## (100) NiYb2BaO5 surface (space group Immm, No. 71), thickness t = 5.5 Å
r²SCAN results
remark: doubtful: the cell isn't fully relaxed
largest spin moment on one atom: 1.610 μB

## CuAgLa, slab model of the (110) surface, thickness ≈ 8 Å, indices referred to the ordered cell, Sc substituted for the outermost La
r²SCAN results
density of states within about 0.2 eV of the Fermi level: 0.712 states/eV per atom

## Cu2LaGeSi (space group I4mm, No. 107), Bi_Si, sublattice concentration 1/5
HISS results
density of states within about 0.4 eV of the Fermi level: 0.186 states/eV per atom

## (11-20) C40 tantalum disilicide surface, thickness t = 10.3 Å
r²SCAN results
mean distance to the nearest neighbour: 2.545 Å
distance between the film's outermost nuclei: 9.369 Å
shortest distance between two atoms: 2.451 Å

## MgNiP2O7 (space group C2), neutral O vacancy (site 3 of 4), 33-atom cell
PBEsol+DMFT results
largest lasting moment of a d shell in the paramagnet: 1.906 μB
largest instantaneous moment of a d shell: 1.931 μB

## ordered In0.5Ga0.5Se0.75Te0.25, V_Ga[0] (next to 1 In, 1 Se and 2 Te) in a sheet, 32-atom supercell
r²SCAN results
height between the outermost atoms: 5.303 Å
mean outward shift of the defect site's first shell of neighbours: -0.574 Å
largest shift of a host atom: 1.138 Å

## ordered GaP0.25As0.25Sb0.5 (space group I-4, No. 82), Te_P, sublattice concentration 1/4
GGA-PBEsol results
remark: doubtful
substitution energy: 0.87 eV

## BaSr3Pd2Au (space group R3m)
GGA-PBEsol results
volume: 30.0 Å³/atom

## HfTi4C2N3 (space group R3m), Sn substituting for Ti (site 3 of 4), 1 in 16
HSE results
density of states within about 0.4 eV of the Fermi level: 0.254 states/eV per atom

## ordered Ta0.75Nb0.25CrB2 (space group Cm, No. 8)
MACE-MPA-0 (machine-learned potential) results
energy of formation: -0.60 eV/atom

## (110) BiCa surface (space group P4/mmm, No. 123), thickness t = 10.5 Å
GGA-PBEsol results
remark: doubtful
density of states within about 0.2 eV of the Fermi level: 0.293 states/eV per atom

## Al5Ag4 (space group I4/mmm, No. 139)
PET-OMat-S (machine-learned potential) results
energy of formation: -0.02 eV/atom

## (110) Nb2TiCN2 surface (space group I4/mmm, No. 139), thickness t = 4.3 Å
EV93 results
work function: 2.56 eV

## FeTlK2O4 (space group I-4, No. 82)
N12 results
remark: not the ground state
bulk modulus: 45 GPa

## TiHf2N (space group Immm, No. 71)
HSE12s results
density of states within about 0.2 eV of the Fermi level: 0.350 states/eV per atom
mean Fermi velocity: 4.758 10⁵ m/s

## (100) PdYBC surface (space group P4/nmm, No. 129), thickness t = 9.3 Å
r²SCAN+D3(BJ) results
density of states within about 0.2 eV of the Fermi level: 0.215 states/eV per atom

## (001) IrBaAs2 surface (space group Cmcm, No. 63), thickness t = 6.8 Å
GGA-PBEsol results
surface energy: 0.82 J/m2

## Cu4Ca2Si3P (space group P4mm, No. 99), Si_P[0], 40-atom supercell, elemental reference states
HSE results
remark: doubtful: it includes the strain energy of another functional's geometry
defect formation energy: 0.95 eV

## β-CuCNS (space group R3m), In substituting for Cu, 1 in 8
r²SCAN results
remark: doubtful: the cell isn't fully relaxed
substitution energy: 0.81 eV

## alpha-Ga2O3 (space group R-3c), Pd substituting for Ga, 1 in 16
MACE-MPA-0+D3(BJ) (machine-learned potential) results
remark: doubtful
substitution energy: 4.64 eV

## SnIn6P4As2Sb (space group C2, No. 5), middle dopant–dopant configuration
r²SCAN results
computed gap between filled and empty levels: 0.000 eV

## TiRhCu (space group Cmcm)
rMS-RPBEl results
remark: doubtful: it includes the strain energy of another functional's geometry
energy of formation: -0.46 eV/atom

## ordered Hf0.5Zr0.5B2 (space group P6/mmm, No. 191), Na_Zr, sublattice concentration 1/4
GGA-PBEsol results
substitution energy: 4.95 eV

## (010) Sn4NiLa2 surface (space group Amm2, No. 38), thickness t = 11.3 Å
WC results
work function: 3.34 eV

## B6N3P2As (space group P3m1, No. 156), P_B[0] (site 5 of 6), 48-atom supercell, elemental reference states
HSE results
remark: doubtful: it includes the strain energy of another functional's geometry
defect formation energy: 5.77 eV

## NpLi4O5 (space group I4/m, No. 87), V_O[0] (next to 5 Li and 1 Np), 30-atom supercell
HSE results
remark: doubtful
computed widest gap near the Fermi level: 1.951 eV

## Fe2B (diiron boride) (space group I4/mcm, No. 140)
WC results
density of states within about 0.4 eV of the Fermi level: 0.917 states/eV per atom
spin polarisation near the Fermi level: -1.85 %
largest spin moment on one atom: 1.586 μB
experiment: ordered moment = 1.9 μB (tetragonal CuAl2-type, for Fe)

## Zr3IrGa5 (space group P31m), Sn substituting for Ga (12-fold site), 1 in 15
GGA-PBEsol results
density of states within about 0.4 eV of the Fermi level: 0.483 states/eV per atom

## ScLiI4 (space group C2/m, No. 12)
DSH results
computed widest gap near the Fermi level: 3.589 eV
computed gap between filled and empty levels: 3.589 eV

## AlCuRhSc (space group F-43m, No. 216)
GGA-PBEsol results
elastic constant C44: 68.54 GPa
Poisson's ratio (Hill average): 0.346
longitudinal speed of sound in a polycrystal: 5.590 km/s
transverse speed of sound in a polycrystal: 2.712 km/s
elastic Debye temperature: 370.9 K

## Pd6LuNaO8 (space group Pm-3, No. 200), Pd_i[0], 32-atom supercell
r²SCAN results
computed gap between filled and empty levels: 0.000 eV

## (100) AuCuCs2Cl2Br4 surface (space group I4/mmm, No. 139), thickness t = 14.9 Å
r²SCAN results
surface energy: 0.15 J/m2